According to PET-OMat-S (machine-learned potential), a neutral native Sc interstitial in AlScN2 (space group P3m1) (relative to the pure elements, supercell of 36 atoms) has a formation enthalpy of 4.55 eV.
At the PBEsol+D3(BJ) level, the (11-20) surface of AlGaO3 (space group R3c) (film 4.9 angstroms in thickness) shows a conduction band minimum below the vacuum level of 4.79 eV.
At the GLLB-SC level, the (100) surface of HgMg2SeTe2 (space group Imm2) (9.0 Å film) shows a theoretical minimum vertical band gap of 2.688 eV.
At the PBEsol level, the (11-20) surface of Bi2AlGa (space group P3m1) (film 11.2 angstroms in thickness) shows a mean nearest-neighbour distance of 2.724 Å, a geometric slab thickness excluding atomic radii of 9.459 Å and a smallest interatomic separation of 2.698 Å.
According to PBEsol, the (110) surface of In4Cu (space group Ccce) (film 11.0 angstroms in thickness) has an E_surf of 0.64 J/m2.
According to PBEsol, the (100) surface of ZnPbPF (space group P4/nmm) (film 7.9 angstroms in thickness) has a conduction band minimum below the vacuum level of 3.55 eV.
According to LDA, Mg2GeSiN4 (space group Pc) has an electron effective mass m* of 0.31 m_e.
At the PET-OMAD-S+D3(BJ) (machine-learned potential) level, Pb2Cs2BrCl5 (space group I4/mmm) (remark: doubtful: the cell and its end members may not have kept one structure) shows a ΔH_mix relative to CsPbBr3 (Pm-3m) and CsPbCl3 (Pm-3m) of 1.056 meV atom⁻¹.
According to r2SCAN, Sn5Si3 (space group P-43m) has a ΔE_f of 0.14 eV atom⁻¹.
According to LDA, the (110) surface of L10 NiCo (film 8.6 angstroms in thickness) (remark: doubtful: it includes the strain energy of another functional's geometry) has an E_surf of 3.09 J/m2.
At the LDA level, the (001) surface of C54 TiGe2 (space group Fddd) (11.0 Å film) shows a work function Φ of 4.37 eV.
At the PBE+D3(BJ) level, rock-salt NaI shows a theoretical largest energy gap near the Fermi level of 3.792 eV and a theoretical ε(lowest unoccupied) − ε(highest occupied) of 3.792 eV. As measured, it has a band gap of 5.9 eV (rock salt, mostly low-temperature values).
According to PBEsol, Ga2In3P3As2 (space group Cm) has a theoretical ε(lowest unoccupied) − ε(highest occupied) of 0.092 eV.
At the PBE0@PBE level, Al3GaO6 (space group R3) shows a theoretical largest energy gap near the Fermi level of 7.726 eV and a theoretical ε(lowest unoccupied) − ε(highest occupied) of 7.726 eV. In experiments on Al3GaO6 (alloy, R-3c), the band gap is 7.88 eV (film, XPS energy-loss onset).
At the PET-OMat-S+D3(BJ) (machine-learned potential) level, Sn2Hf2S3Se5 (space group Cm) shows a bulk modulus of 36 GPa.
At the r2SCAN+rVV10 level, the (110) surface of PbTe (space group Fm-3m) (4.5 Å film) shows a theoretical bandgap energy of 1.37 eV. Measurements on bulk PbTe (Fm-3m) find a band gap of 0.32 eV (direct).
At the PBEsol level, CrB-type CaSi (space group Cmcm) shows a theoretical bandgap energy of 0.00 eV.
At the PBE level, Al2Ga5InAs8 (space group Pm) shows an electron effective mass m* of 0.04 m_e.
According to r2SCAN, the (100) surface of ferroelectric orthorhombic ZrO2 (film 5.3 angstroms in thickness) has an ionization potential of 7.62 eV.
At the PBEsol level, a neutral Al vacancy (next to 8 Al and 4 Ni) in NiAl3 (space group Cmmm) (32-atom cell) shows a density of states N(E) averaged over approximately E_F ± 0.4 eV of 0.401 states/eV per atom.
At the optB88-vdW level, a neutral Ti vacancy defect in VTiHfN3 (space group P3m1) (relative to the pure elements, supercell of 24 atoms) (remark: doubtful: it includes the strain energy of another functional's geometry) shows a formation enthalpy of 2.88 eV.
At the PET-OMat-S (machine-learned potential) level, CoCuAs4 (space group P-1) (remark: without LO-TO splitting) shows a highest phonon wavenumber at q = 0 (without LO–TO splitting) of 291 cm^-1.
According to vdW-DF-cx, a 2D slab of PbBrI (space group R3m) (N = 2 layers) has an energy of cleavage of 0.26 J/m2.
At the r2SCAN level, Ta substituting for W (site 3 of 3) in W3Mo2N5 (space group Cm) (16.7% Ta) (remark: doubtful: the cells may differ in a second way, such as a distortion that only some of them made, so their differences needn't come from the stated change) shows a density of states N(E) averaged over approximately E_F ± 0.4 eV of 0.462 states/eV per atom.